First-principles data

Within PBE, FeCoPd (space group I4mm) is found to have a magnetic moment of 1.65 μB/atom. A 2D sheet of FeRhO4 was studied in LDA, where its magnetic moment equals 0.33 μB/atom. Heusler Ni2MnSb (space group Fm-3m) was studied in r²SCAN, where its magnetic moment equals 1.08 μB/atom. In experiments on Ni2MnSb (Fm-3m), the saturation moment per atom is 0.925 μB (low-temperature magnetization). HfCu3O4 (space group P2/m) (at 1.5 GPa) was studied in r²SCAN, where its magnetic moment equals 0.12 μB/atom. Within AM05, Co2PtPd3Ni6 (space group Pmm2) is found to have a magnetic moment of 0.77 μB/atom. CaFe2Si4O12 (space group C2) was studied in PBEsol (remark: not the ground state), where its magnetic moment equals 0.53 μB/atom. Within PBEsol, Li3FeN2 (space group Ibam) (at 4 GPa) is found to have a magnetic moment of 0.08 μB/atom. Mn2FeCo (space group P4/mmm) was studied in PBEsol, where its magnetic moment equals 1.74 μB/atom. Within PBE+U, ScTl3V2O8 (space group P-3m1) is found to have a magnetic moment of 0.00 μB/atom. Within r²SCAN, CuCrF4 (space group I41md) is found to have a magnetic moment of 0.50 μB/atom. MgMnGe (space group P4/nmm) (-2.25% uniaxial strain along [001]) was studied in PBE, where its magnetic moment equals 0.68 μB/atom. Within r2SCAN+rVV10, MoReTe4 (space group P-6m2) is found to have a magnetic moment of 0.16 μB/atom. TiNbO4 (space group P-4m2) was studied in PBEsol, where its magnetic moment equals 0.00 μB/atom. Within r²SCAN, ordered Ti0.5Zr0.5N (space group P-6m2) is found to have a magnetic moment of 0.18 μB/atom. Within PBEsol, Hf2WVO8 (space group Cmmm) (+1% biaxial strain in the (100) plane) is found to have a magnetic moment of 0.25 μB/atom. MnCoNi2 (space group Pmmm) (+1.5% uniaxial strain along [010]) was studied in r²SCAN, where its magnetic moment equals 1.70 μB/atom. Within WC, a sheet of VO2 (remark: doubtful) is found to have a magnetic moment of 0.33 μB/atom. Within rev-vdW-DF2, VSeTe (space group P-6m2) is found to have a magnetic moment of 0.27 μB/atom. Within PBE, MnFeAlSb (space group P21) (+3% uniaxial strain along [001], other dimensions held) is found to have a magnetic moment of 0.89 μB/atom. Ca2ZrRuO6 (space group P4/mmm) was studied in PBEsol (remark: not the ground state; doubtful), where its magnetic moment equals 0.05 μB/atom. Within PBEsol, Ba2SbVO6 (space group Pm) (remark: doubtful: the k-mesh, or the interpolation on it, may be too coarse) is found to have a magnetic moment of 0.07 μB/atom. LiFeHf2O6 (space group Pmm2) (at 8 GPa) was studied in HSE06, where its magnetic moment equals 0.50 μB/atom. TiVO4 (space group P21/c) was studied in revTPSS, where its magnetic moment equals 0.17 μB/atom. WVO4 (space group Cmmm) (spins alternating (110) planes) was studied in PBE, where its magnetic moment equals 0.00 μB/atom.